We ran LDA on K$_2$HgSiSe$_4$ (I$\bar{4}$2m, tetragonal) (uniaxially strained by +2.4% along [001], zero transverse strain) and found that its calculated lowest direct band-gap energy E$_{dir}$ is 1.857 eV.

We ran GGA-PBEsol on CuAu$_2$AsSe$_4$ (I$\bar{4}$2m, tetragonal) (remark: doubtful: the cell and its end members may not have kept one structure) and found that its mixing enthalpy with respect to I$\bar{4}$2m Cu$_3$AsSe$_4$ and I$\bar{4}$2m Au$_3$AsSe$_4$ is 14.27 meV atom⁻¹.

We ran AM05 on Mn1 Pt4 Ta2 V1 (#65) and found that its magnetization M is 0.29 Bohr magnetons per atom.

When YNiAl (P$\bar{6}$2m, hexagonal) is calculated with GGA-PBEsol, the V/N is 17.6 Å³ per atom.

When Mg2IrPtCu4 (I4/mmm) is calculated with GGA-PBEsol, the V/N is 13.3 Å³ per atom.

We ran GGA-PBEsol on TiMo$_2$Al (Ama2, orthorhombic) (remark: without LO-TO splitting) and found that its highest Γ-point phonon frequency is 346 1/cm.

When Zr$_4$GaN$_3$ (Pm$\bar{3}$m, cubic) is calculated with MACE-MPA-0 (machine-learned potential), the V/N is 14.3 Å³ per atom.

When La4Hg3Ga (R-3m) is calculated with optB88-vdW, the V/N is 28.7 Å³ per atom.

We ran PET-OMAD-S (machine-learned potential) on Ti$_2$Co$_3$NiAl$_6$ (I4mm, tetragonal) (3 GPa) and found that its V/N is 12.6 Å³ per atom.

When BaSrPtI (P2$_1$/m, monoclinic) is calculated with HSE06, the formation energy is -1.26 eV/atom.

When Ru$_2$RhNiAl$_4$ (Pmm2, orthorhombic) is calculated with r²SCAN, the average DOS within approximately ±0.2 eV of the Fermi level is 0.209 states/eV per atom.

When Sn$_2$TeS$_6$ (P$\bar{3}$1m, trigonal) is calculated with HSE06+D3(BJ), the calculated bandgap is 1.15 eV.

When NaScPb$_2$O$_6$ (R3, rhombohedral) (ε$_{biax}$ = -0.5% in the (10$\bar{1}$0) plane) is calculated with HSE06, the calculated lowest direct band-gap energy E$_{dir}$ is 2.074 eV.

We ran PET-OMAD-S (machine-learned potential) on wurtzite CdTe (P6$_3$mc, hexagonal) (2 GPa) and found that its V/N is 32.8 Å³ per atom. Experiment gives CdTe (F-43m) at ambient pressure a volume of 34.01 Å³/atom (diffraction).

When ZrIrIn$_5$ (P4/mmm, tetragonal) is calculated with r²SCAN, the electron-phonon resistivity at 300 K is 28.4 μΩ-cm.

We ran rVV10 on Ag2RuBr6 (R-3) and found that its elastic stiffness constant C$_{44}$ is 9.06 GPa, its maximum local spin moment is 1.077 Bohr magnetons and its Poisson's ratio ν$_H$ in the Hill approximation is 0.329.